With r2SCAN+rVV10, we obtain for NaAg3Te4 [Pnma] a calculated Kane parameter E_p for the transition across the lowest direct bandgap of 0.22 eV.

With r2SCAN+rVV10, we obtain for LaBiTe [P4/nmm] a magnetic moment per atom of 0.00 Bohr magnetons per atom.

With r2SCAN, we obtain for Na2BeSnS4 [I-42m] a magnetic moment per atom of 0.00 Bohr magnetons per atom.

In experiments on Li2WO4 (C2/c), the volume is 10.36 Å³/atom (diffraction). Calculations on Li2WO4 [P-1] with PBEsol yield an atomic volume of 10.6 Å³ per atom.

With r2SCAN+rVV10, we obtain for K2TiO2F2 [Fmm2] a maximum thickness-shear electromechanical coupling coefficient k² of 92.0 %.

Calculations on NaAu3Se2 [P-3m1] with r2SCAN yield a D_calc of 7.96 g/cm3, a signed distance to the hull of all other phases (positive above) of 82 meV/atom and a cohesive energy of 3.06 eV/atom.

With PBEsol, we obtain for HfBH [R-3m] an atomic volume of 9.1 Å³ per atom.

With optB86b-vdW, we obtain for SrCaH2F2 [P21/m] an atomic volume of 13.9 Å³ per atom.

With anisotropic Eliashberg theory in r2SCAN, we obtain for KPtTl [Pnma] a Tc within anisotropic Migdal-Eliashberg theory at the r2SCAN level of 0.0 K.

With PET-OMAD, anharmonic (SCPH), on a structure that the potential relaxed and DFT didn't, we obtain for Au2HgAs2 [Cmcm] (temperature: 600) a minimum static SCPH frequency in the supercell at 600 K with a machine-learning interatomic potential of 3 1/cm, a lowest static phonon frequency among unit-cell-doubling modes at 600 K from SCPH using a machine-learning interatomic potential of 3 1/cm, a static frequency of the lowest-lying zone-centre optic mode at 600 K by SCPH with a machine-learning interatomic potential of 15 1/cm, an anharmonicity measure σ^A at 600 K (SCPH, MLIP) of 0.43, a volume at 600 K from SCPH with a machine-learned potential of 24.45 Å³ per atom and a F_vib(600 K, SCPH, MLIP) of -249.5 meV/atom.

Calculations on CaGa2As2 [P63/mmc] with r2SCAN+rVV10 yield a formation energy from the elements of -0.78 eV/atom.

Calculations on K2BaNi2P2 [C2/m] with r2SCAN+rVV10 yield a magnetic moment per atom of 0.00 Bohr magnetons per atom.

Calculations on MgPdCuSi [F-43m] with r2SCAN yield an atomic volume of 13.8 Å³ per atom.

With r2SCAN, we obtain for RbNbMoO6 [Cc] a static dielectric constant κ of 37.6.

With r2SCAN+rVV10, we obtain for BaMnSi [P4/nmm] a calculated energy gap of 0.00 eV.

When MnRuAs (P-62m) is measured, the volume is 14.76 Å³/atom (diffraction). With r2SCAN, we obtain for MnRuAs [P63/mmc] an atomic volume of 14.3 Å³ per atom.

Calculations on Sr2BiTaO6 [P21/c] with r2SCAN yield a formation energy from the elements of -2.77 eV/atom.

With r2SCAN+rVV10, we obtain for RbZrSF3 [Pmma] a formation energy from the elements of -3.20 eV/atom.

With r2SCAN, we obtain for ScTc [Pmma] a D_calc of 6.92 g/cm3, a signed distance to the hull of all other phases (positive above) of 234 meV/atom, a cohesive energy of 5.17 eV/atom and a density of states at the Fermi energy of 1.21 per eV per atom.

In the lab, TaS2 (P63/mmc) shows a plasma energy of 2.98 eV (single crystal, in the basal plane, in-plane reflectivity). Calculations on 1T-TaS2 [P-3m1] with r2SCAN, from the optical spectrum yield a free-carrier plasma frequency ω_p of 4.79 eV.

Calculations on Cs2KBiBr6 [P21/c] with r2SCAN+rVV10 yield a static dielectric constant κ of 6.9.

Calculations on Os2O5Cl2 [I4/mmm] with r2SCAN yield a minimum plasma frequency over polarization directions of 0.69 eV, a flat-surface absorptance averaged over the solar spectrum of 43 % and a visible light transmission (VLT) at 20 nm film thickness of 35 %.

With r2SCAN+rVV10, we obtain for Y8C3I10 [C2/m] a formation energy from the elements of -1.29 eV/atom.

Calculations on Cs2PdBr6 [P-3m1] with r2SCAN+rVV10 yield an electric field gradient V_zz at the Br site of 57.73 10²¹ V/m², a field-gradient asymmetry (V_xx − V_yy)/V_zz at the Br nucleus of 0.08, a ⁷⁹Br NQR frequency of 215.67 MHz and a quadrupole coupling constant (QCC) of bromine-79 of 430.93 MHz.

Calculations on CrB-type ThPt with PBEsol yield a phonon-limited resistivity along the most conductive direction at 300 K of 15.62 uOhm cm, a ratio of the largest to the smallest principal resistivity of 1.03, a ρ_ph(77 K) from Ziman's resistivity formula of 3.51 uOhm cm, a temperature coefficient of the phonon-limited resistivity at 300 K of 0.34 % per K, a Drude transport lifetime τ_tr at T = 300 K of 12.2 fs and a plasma frequency (PBEsol) of 5.03 eV.

With r2SCAN+D4, at 0 K, by one route, we obtain for LiBiTe2 [Fdd2] a spontaneous polarisation of 36.8 μC/cm2.

Calculations on Sr3Tl2H2 [I4/mmm] with r2SCAN+rVV10 yield a highest Drude plasma frequency along any direction of 5.35 eV and a plasma frequency anisotropy (ω_p,max − ω_p,min) of 3.71 eV.

With PBE, we obtain for Tl2YSbS4 [P2/m] a smallest principal value of the conduction-band effective mass tensor of 0.19 mₑ, a heaviest principal electron mass of 0.85 mₑ, an electron DOS mass of 0.31 mₑ, an energy separation to the next conduction band at the CBM of 0.51 eV, a smallest vertical gap to the next band up among states near the conduction band edge of 0.43 eV and an effective hole mass m_h* along the direction of smallest mass of 0.30 mₑ.

Calculations on Y4IrI5 [C2/m] with r2SCAN+rVV10 yield a formation energy from the elements of -1.37 eV/atom.

With r2SCAN, we obtain for RaCeN2 [P63/mmc] a magnetic moment per atom of 0.00 Bohr magnetons per atom.

With r2SCAN+D3, we obtain for BaN2 [C2/c] (species: N2) an average energy required to remove all N2 of 2.17 eV per molecule and a theoretical weight loss on complete N2 release of 16.9 %.

Calculations on rhombohedral K2LiAlF6 [R-3m] with r2SCAN+rVV10 (remark: without LO-TO splitting) yield a top zone-centre optical mode of 693 1/cm.